Simulation summary

ScMn6Si6 (scandium manganese silicide) in P6/mmm; r²SCAN; magnetic moment per atom 0.00 Bohr magnetons per atom
Ti2Cu3 intermetallic in I4/mmm; r²SCAN; enthalpy of formation -0.10 eV/atom; vs lab value: formation enthalpy = -46.8 kJ/mol (calorimetry)
CaAs3 (calcium arsenide) in P-1; r²SCAN; enthalpy of formation -0.68 eV/atom
ordered ZnSe0.8S0.2 in I-4; HSE; theoretical Eg 2.50 eV; vs lab value: ZnSe0.8S0.2 (P63mc): band gap = 2.84 eV (nanostructure, UV-vis absorption edge)
LaRh2B2C in I4/mmm; r²SCAN; shear modulus μ 62 GPa; Young's modulus of elasticity 169 GPa
fergusonite samarium orthoniobate; HSE (remark: 4f levels left out); theoretical Eg^dir 5.35 eV; vs lab value: band gap = 4.95 eV (monoclinic fergusonite, powder, UV-vis diffuse reflectance)
Ni3Zn intermetallic in I4/mmm; r²SCAN; enthalpy of formation -0.10 eV/atom
Ga2SnTe (gallium tin telluride) in I-42d; r2SCAN+rVV10; ρ_calc 5.43 g/cc; decomposition energy ΔEd (compound minus competing phases) 41 meV atom⁻¹; E_coh per atom 3.18 eV/atom
face-centered cubic nickel; r²SCAN; ρ_calc 9.26 g/cc; decomposition energy ΔEd (compound minus competing phases) 0 meV atom⁻¹; E_coh per atom 4.65 eV/atom; total DOS at the Fermi energy 1.18 per eV per atom; vs lab value: density = 8.9 g/cm³ (cubic, 293 K), cohesive energy = 4.44 eV per atom (extrapolated to 0 K)
orthorhombic silicon(IV) selenide(010) slab in Ibam; r2SCAN+rVV10; γ_surf 0.14 J/m²
Al4CdP4Se in R3m; r²SCAN; shear modulus μ 41 GPa; Young's modulus of elasticity 106 GPa
Cu3SiTe4(110) slab in I-42m; r2SCAN+rVV10; γ_surf 0.60 J/m²
MnFe4Al3 intermetallic in P4/mmm; r²SCAN; ρ_calc 5.82 g/cc; decomposition energy ΔEd (compound minus competing phases) 107 meV atom⁻¹; E_coh per atom 4.23 eV/atom; total DOS at the Fermi energy 0.46 per eV per atom
Ti4Co4Ge7 (titanium cobalt germanide) in I4/mmm, (301) face, spin-paired calculation; r²SCAN; workfunction 4.65 eV
RaLa2Sc2O7 (radium lanthanum scandium oxide) in P4_2/mnm; HSE; mean atomic volume 14.7 Å^3/atom
Sc6Ni2Si in P-62m; r²SCAN (remark: the magnetic order is undecided); largest atom-resolved magnetic moment 0.11 μB; saturation magnetic polarisation Js 0.09 T; magnitude of the spin polarization at the Fermi level 7 %; energy of the lowest non-ferromagnetic order relative to the ferromagnetic state 3 meV per magnetic atom